| formula | space group | system | method | volume [Å³ per atom] | measured |
|---|---|---|---|---|---|
| FeV2C2 | #63 | - | r²SCAN | 9.3 | - |
| Na2GeN2 | #115 | - | HSEsol | 11.6 | - |
| LaICl | #12 | - | r²SCAN | 37.9 | - |
| VNbB8 | #47 | - | PBE | 8.5 | - |
| NiAgF4 | #12 | - | r2SCAN+U | 13.0 | - |
| Tl2AgCuF6 | Fm-3m | - | HSE06+D3 | 15.7 | - |
| BaGeH3 | C2/m | - | HSE06 | 17.6 | - |
| MnNiSb | R-3m | - | r²SCAN | 17.1 | MnNiSb (F-43m): volume 17.16 Å³/atom (diffraction) |
| GaPtZr | #216 | - | r²SCAN | 19.9 | - |
| TiCuLi2O4 | #119 | - | r²SCAN | 8.9 | - |
| Zr6Co16Si7 | Fm-3m | - | r²SCAN | 12.7 | - |
| BiLiCs2F6 | #225 | NM calculation | r2SCAN+rVV10 | 17.2 | - |
| filled skutterudite LaOs4P12 | Im-3 | - | r²SCAN | 15.7 | - |
| ReAu2Br6 | #2 | - | r2SCAN+rVV10 | 28.3 | - |
| In4Rh6La | #187 | - | r²SCAN | 18.6 | - |
| TiScLiO4 | #26 | - | r²SCAN | 10.7 | - |